Simulation summary

crystal & symmetry & method & computed band gap [eV] & expt. \\
\hline
Rb2LiVCl6 & P-3m1 & r2SCAN+rVV10 & 0.96 & - \\
strontia & P6_3/mmc & PBE0 & 5.41 & SrO (rock-salt, Fm-3m): band gap = 5.9 eV \\
PtHf2O6 & P42/mnm & DFT-HSE06 & 2.80 & - \\
Rb2Hg3Se4 & Ibam & DFT-HSE06 & 2.11 & - \\
CdGeP2 & Pna21 & DFT-HSE06 & 1.87 & CdGeP2 (I-42d): band gap = 1.8 eV \\
SrHfSiO5 & C2/c & DFT-HSE06 & 6.47 & - \\
Ba2CO2F4 & C2/m & DFT-r2SCAN & 6.43 & - \\
Si2O3(OH)2·3H2O & P1 & r2SCAN+rVV10 & 5.97 & - \\
LuBr2Cl & C2/m & HSE06+D3 & 5.13 & - \\
lithium orthoborate & Cc & DFT-HSE06 & 6.78 & - \\
BaAu2Se2 & C2/c & DFT-HSE06 & 2.34 & - \\
CsAgClF2 & I4/mcm & DFT-r2SCAN & 0.00 & - \\
Na4MoO5 & C2/c & DFT-PBE & 2.87 & - \\
FeOCl & Pmmn & DFT-HSE06 & 3.18 & band gap = 1.9 eV \\
K6Po2Te & P-62m & r2SCAN+rVV10 & 1.72 & - \\
K11LiMn4O16 & I-42m & r2SCAN+U & 2.33 & - \\
CrMoO3 & R-3 & DFT-HSE06 & 2.55 & - \\
potassium scandium tungstate & P2/c & DFT-HSE06 & 4.71 & - \\
Cs6MgSi8 & Pa-3 & DFT-HSE06 & 2.31 & - \\
TaI4Br & Cc & DFT-HSE06 & 2.19 & - \\
BaZn2N2 & I4/mmm & r2SCAN+rVV10 & 1.17 & - \\
platinum(IV) oxide & I4/m & HSE06+D3 & 2.29 & PtO2 (P-3m1): band gap = 1.8 eV (nanostructure, quoted from Jin et al.) \\
Li4Pd2SnSi & P-4m2 & DFT-r2SCAN & 0.00 & - \\
TlW6Br9Cl4 & Imm2 & r2SCAN+rVV10 & 2.24 & - \\